Calculated properties

GeI2 (R-3m)
functional: HSE06
calculated band gap: 2.60 eV
expt.: GeI2 (P-3m1): band gap 2.59 eV (optical measurement)

erbium indium selenide Er2InSe (Cmcm)
functional: HSE06
remark: 4f levels left out
calculated band gap: 0.00 eV

platinum aluminum antimonide Pt5AlSb (P4/mmm)
functional: r2SCAN
calculated band gap: 0.00 eV

Sr7PbTa16O48 (Cm)
functional: HSEsol
calculated band gap: 4.21 eV

hafnium gallium carbide Hf2Ga3C4 (P6_3/mmc)
functional: LDA
calculated band gap: 0.00 eV

Sn7PtAg16Te16Se8 (Pm)
functional: HSE06
calculated band gap: 0.29 eV

tantalum antimonide TaSb (P2_13)
functional: HSE06
calculated band gap: 0.00 eV

Sr32V7MoN32 (P1)
functional: HSE06
calculated band gap: 0.50 eV

tin vanadium oxide SnVO4 (Cmmm)
functional: r2SCAN
calculated band gap: 0.60 eV

calcium iridium oxide CaIr2O6 (P-31m)
functional: HSE06
calculated band gap: 1.67 eV

tantalum ruthenium antimonide TaRuSb (F-43m)
functional: an optimally tuned hybrid with spin-orbit coupling
calculated band gap: 0.89 eV

intermetallic Sm4NiZn (F-43m)
functional: r2SCAN
remark: 4f levels left out
calculated band gap: 0.00 eV